DFT results

BEEF-vdW run on MnO2 in Pnnm, no. 58, neutral vacant manganese site, 24-atom supercell, O-rich conditions (remark: doubtful: it includes the strain energy of another functional's geometry) finished: formation energy E_f = 2.59 eV
PBEsol run on YNi4GaAl2 in R-3m, (11-20) surface, 4.0 Å film finished: work function = 4.38 eV
r2SCAN run on Nb4Ta2CN5 in P-6m2, no. 187 finished: lattice parameter a = 2.965 Å, cell length c = 17.23 Å
HSE06 run on HfSc3C2S2 in P3m1, no. 156, (11-20) slab, film thickness 8.5 Å finished: computed energy gap = 0.00 eV
BEEF-vdW run on NiTa2Se6 in C2/m, sheet, 1 layer finished: work function = 5.38 eV
TASK run on Sn4Ir in P4/nbm, no. 125, (1 0 0) slab, film thickness 9.5 Å finished: computed energy gap = 0.00 eV [expt.: bulk Sn4Ir (I41/acd): band gap 0 eV (a metal, no gap)]
M08-SO run on AuRbCl4 in C2/c, no. 15 finished: computed largest gap near EF = 6.260 eV, computed E_gap (HOMO-LUMO) = 6.260 eV [expt.: optical gap 2.37 eV (layered ABX4 type, monoclinic, powder absorption spectroscopy)]
r2SCAN run on Al4Ga3P7 in R3, no. 146, neutral aluminum self-interstitial, 28-atom supercell finished: displacement d_max of the most displaced host atom = 0.225 Å
PBEsol run on Pt5Rh2Mo2 in C2/m, no. 12, (1 0 0) slab, film thickness 8.2 Å finished: E_surf = 2.51 J/m²
r²SCAN+rVV10 run on TiFe6Sn6 in P6/mmm, neutral Sn vacancy (site 1 of 3), 39-atom cell (remark: not the ground state) finished: average DOS within approximately ±0.4 eV of the Fermi level = 0.529 states/eV per atom, spin polarization near EF = -22.77 %, cell spin magnetic moment = 47 μB, max. atomic spin moment ms = 2.742 μB
PBEsol+D3(BJ) run on In2GaP2Sb in I-4m2, (100) surface, 10.5 Å film finished: ionization energy = 4.55 eV
LDA run on tetragonal AgCsCl2, (1 0 0) slab, film thickness 5.0 Å finished: computed energy gap = 3.03 eV [expt.: AgCsCl2 (Cmcm): optical gap 4.38 eV (powder, indirect, microcrystals grown with NaCl additive (Na/Ag = 0.5), Tauc plot)]
r²SCAN+D3(BJ) run on Cu2Pd6Ge in P-62m, no. 189 finished: average DOS within approximately ±0.4 eV of the Fermi level = 0.524 states/eV per atom
MACE-MPA-0+D3(BJ) (machine-learned potential) run on Sn2S3Se in Cm, no. 8 finished: volume per atom = 23.0 A^3/atom
PBEsol run on NiAs-type AlP, (10-10) slab, film thickness 12.4 Å finished: work function = 5.69 eV
r2SCAN run on Mg2HgSeSTe in Cm, no. 8 finished: conduction-band effective mass = 0.13 m₀